Computed values

At the r²SCAN+rVV10 level, magnesium thiochromite [C2/m] shows a formation enthalpy of -1.23 eV atom⁻¹.
According to r²SCAN+rVV10, CuTe [P63/mmc] (no spin) has a formation enthalpy of -0.04 eV atom⁻¹. When CuTe (Pmmn) is measured, the formation enthalpy is -23.5 kJ/mol (give or take 0.016, at 298 K, from the electromotive force of cells).
According to r²SCAN+U, Nd₄Cu₅O₁₁ [C2/m] has a formation enthalpy of -2.24 eV atom⁻¹.
At the r²SCAN+rVV10 level, Ga₃Br₅ [I4₁/acd] shows a formation enthalpy of -0.81 eV atom⁻¹.
At the r²SCAN level, Zn₂HfO₄ [Pc] shows a formation enthalpy of -2.53 eV atom⁻¹.
According to r²SCAN+rVV10, Ta₂SbO₇ [P1] has a formation enthalpy of -2.65 eV atom⁻¹.
According to r²SCAN, MgSc2O4 [Fd-3m] has a formation enthalpy of -3.56 eV atom⁻¹.
According to r²SCAN, V₄AlC₄ [I4/m] has a formation enthalpy of -0.46 eV atom⁻¹.
According to r²SCAN+U, Ni₃HfO₅ [P2₁/c] has a formation enthalpy of -2.07 eV atom⁻¹.
At the r²SCAN level, MoCoPt2 [C2/m] shows a formation enthalpy of -0.27 eV atom⁻¹.
According to r²SCAN, Fe6Zn [R-3m] has a formation enthalpy of 0.11 eV atom⁻¹.
According to r²SCAN, La2Rh3C2 [P1] (no spin) has a formation enthalpy of -0.52 eV atom⁻¹.